Calculated properties

A15 Mo$_{3}$Ga / GGA-PBEsol / E$_{form}$: -0.20 eV/atom; vs experimental value: formation enthalpy = -66.4 kJ/mol (powder, high-temperature direct synthesis calorimetry)
cubic Cs$_{2}$GeCl$_{6}$ (Fm-3m, #225) / r²SCAN / E$_{form}$: -1.65 eV/atom; vs experimental value: formation enthalpy = -1451 kJ/mol, or -1.671 eV/atom (single crystal, 298 K)
hexagonal AuAg$_{2}$In (P-6m2, #187) / GGA-PBEsol / E$_{form}$: 0.02 eV/atom
cubic ZrW$_{3}$N$_{4}$ (Pm-3m, #221) / GGA-PBE / E$_{form}$: -0.40 eV/atom
hexagonal SrGa$_{2}$ (P6/mmm, #191) / PET-OMat-S (machine-learned potential) / E$_{form}$: -0.50 eV/atom
tetragonal HfNbCSi (P4/mmm, #123) / PET-OMat-S (machine-learned potential) / E$_{form}$: -0.10 eV/atom
tetragonal Ti$_{2}$Ag (I4/mmm, #139) / GGA-PBEsol / E$_{form}$: -0.08 eV/atom; vs experimental value: formation enthalpy = -6.901 kJ/mol, or -0.02384 eV/atom (powder, direct synthesis calorimetry)
antiperovskite La3InN (Pm-3m) / LDA+SOC (remark: doubtful: it includes the strain energy of another functional's geometry) / E$_{form}$: -1.01 eV/atom
tetragonal TaSiC$_{2}$ (P-4m2, #115) / revPBE (remark: doubtful: it includes the strain energy of another functional's geometry) / E$_{form}$: 0.17 eV/atom
trigonal AlB$_{2}$N$_{2}$P (P3m1, #156) / GGA-PBEsol / E$_{form}$: -0.69 eV/atom
orthorhombic WTaC$_{2}$ (Imm2, #44) / r²SCAN / E$_{form}$: -0.26 eV/atom
3C-SiC / GGA-PBEsol / E$_{form}$: -0.27 eV/atom; vs experimental value: formation enthalpy = -62.7 kJ/mol (3C, 298 K)
NbW2 (I4/mmm) / r²SCAN / E$_{form}$: -0.06 eV/atom
cubic Cs$_{3}$KCl$_{4}$ (Pm-3m, #221) / GGA-PBEsol / E$_{form}$: -1.98 eV/atom
B2 NiAl / SevenNet-0 (machine-learned potential) / E$_{form}$: -0.67 eV/atom; vs experimental value: formation enthalpy = -120 kJ/mol (B2)
rhombohedral In$_{2}$PAs (R-3m, #166) / GGA-PBEsol / E$_{form}$: -0.04 eV/atom